Simulation summary

zircon-type LuPO4 | HSE06 | computed minimum direct band gap: 8.006 eV | median ħω of optical transitions: 14.05 eV; vs expt.: band gap = 8.3 eV
InGa2TeSe2, sheet, +3% uniaxial strain in its plane, at right angles to a shortest lattice vector | PBEsol | computed minimum direct band gap: 1.004 eV
YScGa2N4 [R3m] | HSE06 | computed minimum direct band gap: 2.063 eV
CTe2 [Pnma] | HSE06+D3 | computed minimum direct band gap: 1.846 eV
Ba2BiTaO6 [C2/m], -4.5% uniaxial strain along [010], other dimensions held | HSE06 | computed minimum direct band gap: 3.280 eV | longitudinal stress in uniaxial tension (+) or compression (−): -11.12 GPa; vs expt.: Ba2BiTaO6 (R-3): band gap = 3.2 eV (film, 40 nm, optical absorption)
InHCl2 [P21/m] | DD-RSH-CAM | computed minimum direct band gap: 4.040 eV
Pb4Sn3S7 [Imm2] | HSE06 | computed minimum direct band gap: 0.215 eV
Ga3Se2S [P3m1] | PBE0-1/3 | computed minimum direct band gap: 3.118 eV
Al2GaP3 [Cc], -1% uniaxial strain along [100] | PBEsol | computed minimum direct band gap: 1.764 eV
CuGaO2 [Pna21], -2.4% biaxial strain in the (010) plane | r²SCANh (remark: doubtful) | computed minimum direct band gap: 0.763 eV; vs expt.: unstrained CuGaO2 (Pna21): band gap = 1.47 eV (powder, diffuse reflectance absorption edge)
Nb2BaO6 [Pmma] | mTASK | computed minimum direct band gap: 3.515 eV; vs expt.: Nb2BaO6 (C2221): band gap = 3.84 eV (powder, diffuse reflectance)
Sn2H2Cl4 [P21/c], at 2 GPa | HSE06 | computed minimum direct band gap: 4.218 eV | directionally averaged hole effective mass (harmonic mean): 1.308 mₑ
SeO2 [P212121], at 3 GPa | HSE06+D3 | computed minimum direct band gap: 4.994 eV | directionally averaged hole effective mass (harmonic mean): 4.018 mₑ
C12H8N4O2 [C2/m] | HISS | computed minimum direct band gap: 2.594 eV
α-nitrogen (N) | HSE06+D3 | computed minimum direct band gap: 9.608 eV; vs expt.: N2 (Pa-3): optical gap = 8.5 eV (film, 6 K, VUV absorption)
Hg2Cs2Br2I3Cl [Pm] | RS-DDH | computed minimum direct band gap: 4.069 eV
Nb2La2SrO9 [I4/mmm] | r2SCAN | computed minimum direct band gap: 2.128 eV
TiBa2STe2Se [Immm], on the lattice of Ba2ZrSTe2Se | HSE06 (remark: doubtful) | computed minimum direct band gap: 0.246 eV
Pb7S3Se3Te [R3m], +2% biaxial strain in the (0001) plane | r2SCAN | computed minimum direct band gap: 0.680 eV
NbCuO3 [P21/c], +2% biaxial strain in the (001) plane, other dimensions held | HLE16 | computed minimum direct band gap: 1.111 eV; vs expt.: unstrained NbCuO3 (C2/m): smallest direct gap = 2.09 eV (powder, diffuse reflectance)
MgAgAlSe3 [Cm] | HSE06 | computed minimum direct band gap: 1.935 eV | directionally averaged hole effective mass (harmonic mean): 0.888 mₑ
KSbSeTe [R3m] | HSE06 | computed minimum direct band gap: 1.809 eV
C5H5FIN [P21/m], at 1.5 GPa | r²SCAN+D3(BJ) | computed minimum direct band gap: 2.240 eV
stannite-type SnCdCu2Te4, +2.4% biaxial strain in the (110) plane | B3PW91 | computed minimum direct band gap: 0.689 eV